First-principles data

r²SCAN run on D019 Co3W finished: V/N = 11.4 A^3/atom; vs measured: volume 11.69 Å³/atom (diffraction)
r²SCAN run on CuN2Na5 (I4/mmm, #139), under 2 GPa finished: V/N = 21.7 A^3/atom